Calculated properties

Q: What does DFT-PBEsol give for GeSi3C4 (P3m1) (on the lattice of PbSi3C4)?
A: The elastic tensor component C33 is 357.1 GPa and the elastic tensor component C44 is 130.6 GPa.

Q: What does DFT-PBE give for tetragonal Be12Ti?
A: The formation enthalpy is -0.17 eV/atom.

When Pt (Fm-3m) is measured, the bulk modulus is 278.3 GPa (298 K, isothermal).
Q: What does rVV10 give for Pt?
A: The K0 is 226 GPa.

Task: estimate the DFT-PBE result for thiospinel LiTi2S4 (remark: doubtful).
Answer: N(E) within ~0.4 eV of EF 0.509 states/eV per atom

In the lab, BaSe (Fm-3m) shows a volume of 35.94 Å³/atom (diffraction).
Q: What does DFT-PBEsol give for rock-salt BaSe (Fm-3m)?
A: The average volume per atom is 35.1 Å³/atom.

In experiments on unstrained ZnS (P63mc), the hole mass is 1.4 m_e (along c, top).
Task: estimate the DFT-PBEsol result for wurtzite ZnS (P63mc) (+3% uniaxial strain along [1-100]).
Answer: harmonic mean of the directional hole effective masses 0.442 m_e, E_strain 4.949 meV atom⁻¹ and tension-positive uniaxial stress 2.826 GPa

Q: What does DFT-PBE give for ordered Sn0.2Si0.8C (I-4m2, #119) (+1.12% shear strain between [110] and [001])?
A: The average distance from each atom to its closest neighbor is 1.930 Å, the shortest bond length from Sn to its first coordination sphere is 2.131 Å and the d_max from Sn to its first coordination shell is 2.140 Å.

Q: What does MACE-MPA-0 (machine-learned potential) give for ordered Ga1.5In0.5O3 (R3, #146)?
A: The K0 is 178 GPa.